A 2D sheet of β-GaS (P6_3/mmc, hexagonal) (3-layer stack) was studied in GLLB-SC, where its calculated energy band gap equals 3.1 eV. When GaS (2H hexagonal, P63/mmc) is measured, the band gap is 2.7 eV (few layers, 5 layers, spectroscopic imaging ellipsometry).

Within HSE06@PBE, the (1 0 0) surface of monoclinic Zr2O2STe (P2_1, monoclinic) (thickness t = 11.6 Å) is found to have a calculated energy band gap of 2.1 eV.

Within GGA-PBE, the (1 1 0) surface of tetragonal ordered Mg0.75Zn0.25O (P4/mmm, tetragonal) (thickness t = 10.6 Å) is found to have a calculated energy band gap of 2.7 eV.

A sheet of NbMoSe4 (Cm) (2 layers) was studied in r2SCAN+D3(BJ), where its calculated energy band gap equals 0.0 eV.